First-principles data

Crystal, Symmetry, System, Theory, Computed band gap [eV], measured
Si2GeSn, "P3m1, no. 156", +1.6% biaxial strain in the (11-20) plane, rSCAN, 0.0, -
cobalt sulfate, "Cmcm, no. 63", at 4.5 GPa, PBE, 0.4, -
HfTiMo2C4, "C2/m, no. 12", "-3% uniaxial strain along [010], other dimensions held", r²SCAN+SOC, 0.0, -
L12 Ni3Pt, -, "+2.25% biaxial strain in the (001) plane, other dimensions held", PBE, 0.0, -
orthorhombic tridymite (silica), "C2221, no. 20", +4.5% uniaxial strain along [010], GW (G₀W₀@PBEsol), 8.6, "unstrained SiO2 (amorphous, fused silica): band gap 9.0 eV (298 K)"
cubic hafnium oxide, "Fm-3m, no. 225", -, WC, 3.7, HfO2 (phase not stated): band gap 5.5 eV (bulk)
tungsten ditelluride, -, two-dimensional (2D) nanosheet, PBE0@PBE, 2.3, -
HfZr2TiSi4, "Pm, no. 6", +1% biaxial strain in the (001) plane, WC, 0.0, -
SnSi3O8, C2, on the lattice of GeSi3O8, PBEsol, 3.5, -
tausonite (strontium titanate), -, +2.4% uniaxial strain along [111], GW (G₀W₀@PBE), 3.2, "unstrained SrTiO3 (Pm-3m): band gap 3.2 eV (powder, photoelectrochemical photocurrent spectrum)"
cubic LaAlO3, Pm-3m, -, GW (G₀W₀@PBE), 4.8, LaAlO3 (perovskite): band gap 5.6 eV (d-state bandgap)
GaSc3N4, "Pmm2, no. 25", at 4 GPa, LDA, 1.0, -